Simulation summary

monoclinic CaB8O11(OH)4 [P2_1, No. 4] / r²SCAN / average electron effective mass 0.66 m_0
Ca2Pt3CuAl4 [P-4m2] / r²SCAN / DOS at the Fermi level 0.45 per eV per atom
orthorhombic NaYbGeO4 [Pnma, No. 62] / r²SCAN / cell volume per atom 13.4 Å³ per atom
KSbO3 [Pn-3] / r²SCAN / cell volume per atom 14.8 Å³ per atom; vs observed: volume 14.75 Å³/atom (diffraction)
orthorhombic MgIr5Zn6 [Immm, No. 71] / r²SCAN / ρλ figure of merit along the worst transport axis 18.9 ×10⁻¹⁶ Ω m²
rhombohedral Cs2B12Cl12 (cesium dodecachloro-closo-dodecaborate) [R-3, No. 148] / r2SCAN shifted to the HSE06 gap / photon energy hν at the 1 per micron onset of direct absorption 6.17 eV / calculated onset–gap separation (E_onset − E_gap) 1.74 eV / photon energy hν at the 10 per micron onset of direct absorption 6.91 eV / direct contribution to the absorption coefficient at 589 nm 0.00 per μm / ideal solar cell efficiency η (thickness L = 0.5 μm, direct absorption) 0.0 %
monoclinic Sc2Hf4Sn3N3 [C2/c, No. 15] / r²SCAN / calculated band gap Eg 0.00 eV
monoclinic NaLi2Bi3S6 [C2/m, No. 12] / r²SCAN / splitting of the top two valence bands 0.08 eV
orthorhombic CuScSn2Se5 [Cmc2_1, No. 36], 119Sn Mössbauer spectrum / r2SCAN+rVV10 / average isomer shift relative to CaSnO3 or SnO2 3.05 mm/s
rhombohedral CoSc7Br12 [R-3, No. 148] / r2SCAN+rVV10 / mean Bader basin volume V_Bader of Co 27.8 Å3 / mean Bader basin volume V_Bader of Sc 11.6 Å3 / mean Bader basin volume V_Bader of Br 34.5 Å3
BaRh6Ga12 [R-3m] / r²SCAN / L* (CIELAB colour) 76 / CIELAB a* 2 / color parameter b* 1 / C* 2
triclinic Ag6Al5 [P-1, No. 2] / r²SCAN / absorptive part of the interband relative permittivity at 0.5 eV 125 / absorptive part of the interband relative permittivity at 0.75 eV 81 / absorptive part of the interband relative permittivity at 1 eV 54 / absorptive part of the interband relative permittivity at 1.25 eV 38 / absorptive part of the interband relative permittivity at 1.5 eV 27 / absorptive part of the interband relative permittivity at 2 eV 18